PBEsol run on rhombohedral CdLa2VO6 (cadmium lanthanum vanadium oxide) (R-3) finished: density of states within about 0.2 eV of the Fermi level = 0.509 states/eV per atom, spin polarisation near the Fermi level = 100 %, shear modulus (Hill average) = 28.55 GPa, Young's modulus (Hill average) = 80.24 GPa, elastic constant C11 = 234.1 GPa, elastic constant C12 = 133.1 GPa
PBEsol run on monoclinic Al2Ag2S3O (Pc) finished: volume = 18.6 Å³/atom
LDA run on cubic ordered TiGa0.5Al0.5 (Fm-3m) finished: density of states within about 0.2 eV of the Fermi level = 1.256 states/eV per atom, mean Fermi velocity = 2.521 10⁵ m/s
r2SCAN run on monoclinic MgCdZn2S4 (magnesium cadmium zinc sulfide) (Cm), +2.4% biaxial strain in (001), no Poisson relaxation finished: mean distance to the nearest neighbour = 2.408 Å, shortest distance from Cd to its first shell of neighbours = 2.553 Å, longest distance from Cd to its first shell of neighbours = 2.575 Å
HISS+SOC run on cubic La3CSn (Pm-3m) finished: theoretical band gap = 0.00 eV
PET-OMat-S (machine-learned potential) run on trigonal CaBe5P4 (calcium beryllium phosphide) (P-3m1) finished: elastic constant C11 = 140.7 GPa, elastic constant C12 = 82.49 GPa, elastic constant C13 = 36.36 GPa, elastic constant C33 = 186.4 GPa, elastic constant C44 = -80.02 GPa
PBEsol run on rhombohedral MgK2RbCsAs2 (R3m) finished: electron effective mass = 0.22 m_e
M08-HX run on Ga4PAs2Sb (R3m) finished: theoretical band gap = 2.94 eV
HSE06 run on cubic Rb2HgTe (rubidium mercury telluride) (Fm-3m) finished: volume = 41.2 Å³/atom
DD-PBE0+SOC run on tetragonal CdSiP2 (I-42d) finished: theoretical smallest direct gap = 1.891 eV [measured: smallest direct gap = 2.71 eV (300 K, reflectance spectra)]
r2SCAN+SOC run on KTlPdClBr3 (Pm) finished: formation energy = -1.17 eV/atom
PBEsol run on cubic TiRuRhGe (titanium ruthenium rhodium germanide) (F-43m) finished: lowest optical phonon at the zone centre (negative if imaginary) = 111.9 cm⁻¹
HSE06 run on hexagonal AlSb (aluminum antimonide) (P63/mmc) (remark: without LO-TO splitting) finished: highest zone-center phonon = 307 cm-1 [measured: AlSb (F-43m): highest zone-centre phonon = 319 cm⁻¹ (infrared reststrahlen reflectivity)]
r2SCAN run on MoW3 (P2/m) finished: resistivity at 300 K = 5.3 μΩ cm
MN15-L run on rhombohedral Cd2Sc3InO8 (cadmium scandium indium oxide) (R-3m), -3.6% (0001) biaxial strain finished: theoretical smallest direct gap = 3.092 eV
r2SCAN+D3(BJ) run on monoclinic ZrTe2S6 (C2/m), -2% (001) biaxial strain finished: energy relative to the unstrained cell = 4.770 meV/atom, mean in-plane stress, positive in tension = -1.638 GPa
r2SCAN+D4 run on orthorhombic Cd3Se2S (Cmc21) (remark: doubtful: it includes the strain energy of another functional's geometry) finished: energy of mixing from CdS and CdSe in the P63mc structure = 1.751 meV/atom
PBEsol run on tetragonal intermetallic Ti2WNi (P4/mmm) finished: formation energy = -0.22 eV/atom
WC run on tetragonal intermetallic TiTa3 (P4/nmm), at the lattice parameters of TiV3 finished: density of states within about 0.2 eV of the Fermi level = 1.272 states/eV per atom
r2SCAN+D3(BJ) run on trigonal Y2S3 (yttrium sulfide) (P-3m1) finished: volume = 25.1 Å³/atom [measured: Y2S3 (P21/m): volume = 23.57 Å³/atom (293 K, diffraction)]
AM05 run on orthorhombic intermetallic Nb2Pt3 (Immm) finished: volume = 15.7 Å³/atom
AM05 run on Ta4Nb3 (P6/mmm), -1.2% biaxial strain in the (0001) plane finished: volume = 17.9 Å³/atom
PBEsol run on monoclinic Zn3PbTeSe2S (Pm) finished: formation energy = -0.49 eV/atom
PBEsol+DMFT run on tetragonal intermetallic TiAg2Au (I4/mmm) finished: theoretical band gap = 0.00 eV
HSE06 run on tetragonal intermetallic CuPt (P4/nmm) (remark: without LO-TO splitting) finished: highest zone-center phonon = 238 cm-1
LDA run on monoclinic LaIn2BiTe4 (lanthanum indium bismuth telluride) (P2/m) finished: shear modulus (Hill average) = 19.89 GPa, Young's modulus (Hill average) = 50.19 GPa, Poisson's ratio (Hill average) = 0.262, longitudinal speed of sound in a polycrystal = 3.007 km/s, transverse speed of sound in a polycrystal = 1.708 km/s, elastic Debye temperature = 176.1 K
PET-OMAD-S (machine-learned potential) run on orthorhombic Sr2CuGe (strontium copper germanide) (Amm2) (remark: without LO-TO splitting) finished: highest zone-center phonon = 238 cm-1
PBEsol run on alpha-quartz GeO2, [1-100]–[11-20] shear strain: +6.75% finished: static dielectric constant = 6.4 [measured: unstrained GeO2 (P42/mnm): static permittivity = 14.5 (single crystal, in the basal plane, infrared reflectance)]
LDA (VWN) run on hexagonal LuHfN (lutetium hafnium nitride) (P-6m2), at the lattice parameters of ScHfN finished: theoretical band gap = 0.00 eV
vdW-DF2 run on tetragonal intermetallic SrLa2Hg3 (P4/mmm), [100]–[001] shear strain: +1.5% finished: density of states within about 0.2 eV of the Fermi level = 0.995 states/eV per atom, energy relative to the unstrained cell = 0.471 meV/atom, shear stress = 0.329 GPa
LDA run on tetragonal intermetallic MnPb2 (I4/mcm) (remark: not the ground state) finished: magnetic moment = 1.15 μB/atom
PET-MAD-S 1.6 (machine-learned potential) run on cubic GaSb, [001]–[110] shear strain: +1.2% finished: energy relative to the unstrained cell = 0.491 meV/atom, shear stress = 0.451 GPa